Computed values

sidorenkite (Na₃MnCPO₇), +2% uniaxial deformation along [001], cell otherwise fixed
functional: DFT (PBEsol)
remark: doubtful
mh* (harmonic average over directions): 1.951 mₑ

hexagonal Mn₃Fe₃SnGe (P6̄m2)
functional: DFT (PBE)
net magnetic moment μ: 1.36 μB per atom

tetragonal Cu₂HgSiSe₄ (I4̄)
functional: PET-OMat-S (machine-learned potential)
VRH shear modulus G: 22.04 GPa
polycrystalline Young's modulus (Hill): 58.61 GPa
elastic stiffness c11: 75.66 GPa
elastic stiffness c12: 45.83 GPa
elastic stiffness c13: 49.32 GPa
elastic stiffness c33: 75.50 GPa

Hg2CuTi-type Ti₂CoSi
functional: RPBE
net magnetic moment μ: 0.75 μB per atom

rhombohedral niobium ditelluride (R3m), in the MoTe₂ lattice
functional: rev-vdW-DF2
average nearest-neighbor distance: 2.786 Å
avg. NN distance at the Nb site (6 neighbors): 2.786 Å

rhombohedral Cs₂Fe₃ZrF₁₂ (R3̄m)
functional: PET-OMat-S (machine-learned potential)
VRH shear modulus G: 15.90 GPa
polycrystalline Young's modulus (Hill): 40.74 GPa
elastic stiffness c11: 52.71 GPa
elastic stiffness c12: 24.66 GPa
elastic stiffness c13: 17.28 GPa
elastic stiffness c33: 55.92 GPa

L12 PtFe3 (Pm-3m)
functional: DFT (PBE)
ΔEf: -0.09 eV atom⁻¹

monoclinic In₅AlN₆ (Cm)
functional: DFT (PBE)
V/N: 15.1 Å³ per atom

orthorhombic Ag₂In (Pmm2), (100) plane strained biaxially by +2.4%
functional: DFT (PBE)
cell parameter a: 3.053 Å
unit-cell parameter b: 4.925 Å
c: 16.50 Å
D_calc: 8.850 g/cm^3
average nearest-neighbor distance: 2.979 Å
minimum distance from In to its nearest neighbors: 2.991 Å

tetragonal Sc₃GaN₄ (P4/mmm)
functional: DFT (PBE)
minimum optical phonon frequency ω_min at the Γ point (imaginary modes negative): -60.28 cm-1

monoclinic SnSSe (Cm), +2% uniaxial deformation along [010], cell otherwise fixed
functional: PBE+D3(BJ)
computed bandgap: 0.63 eV
expt.: SnSSe (alloy, P-3m1): band gap = 1.59 eV (nanostructure, diffuse reflectance)

monoclinic ZrTi₃Si₄ (Pm), (100) biaxial strain, ε∥ = +3%, ε⊥ = 0
functional: DFT-LDA
average DOS within approximately ±0.4 eV of the Fermi level: 0.435 states/eV per atom

spinel MnRh₂O₄, shear strain of +4.5% between the [001] and [110] directions
functional: DFT (PBE)
remark: doubtful: differences from other cells or methods may come from unequal k-meshes, smearings or other settings
max. atomic spin moment ms: 3.770 Bohr magnetons

trigonal Pb₂Zn₂SeSTe₂ (P3m1)
functional: revPBE
mh* (harmonic average over directions): 0.496 mₑ

trigonal Ge₃Br₂I₄ (P3̄m1)
functional: optB88-vdW
ΔEf: -0.78 eV atom⁻¹

monoclinic Fe₅SnN₆ (C2/m)
functional: PET-OMat-S (machine-learned potential)
ΔEf: 0.36 eV atom⁻¹

monoclinic In₄GaAlAs₆ (Cm), at p = 3 GPa
functional: DFT-LDA
V/N: 24.6 Å³ per atom

L12 TiPt₃ (Pm3̄m), (001) plane strained biaxially by +1.2%
functional: MS2
average DOS within approximately ±0.2 eV of the Fermi level: 0.335 states/eV per atom
Fermi-surface average of vF: 2.949 10⁵ m/s

trigonal sulfur (P3₁21)
functional: DFT-LDA
remark: doubtful: it relaxed to a cell whose proportions differ from the given one's by over 8%
V/N: 19.7 Å³ per atom
expt.: S (Fddd): volume = 26.15 Å³/atom (293 K, diffraction)

tetragonal barium carbide
functional: HSE06@PBE
computed Eg^dir: 3.388 eV

rhombohedral InGaAsSb (R3m), (0001) plane strained biaxially by +1.5%
functional: DFT (PBE)
ε⊥ (normal to the (0001) plane): -0.699 %

orthorhombic SrPbZr₂O₆ (Pmm2), in the CaPbZr₂O₆ lattice
functional: r²SCAN+rVV10
remark: doubtful
effective mass of electrons: 0.94 mₑ

Pd2Co2GeSi (P-6m2)
functional: DFT-LDA
remark: not the ground state
net magnetic moment μ: 0.09 μB per atom

w-boron nitride (P6₃mc), (0001) biaxial strain, ε∥ = +2.4%, ε⊥ = 0
functional: DFT (PBE)
minimum optical phonon frequency ω_min at the Γ point (imaginary modes negative): 468.7 cm-1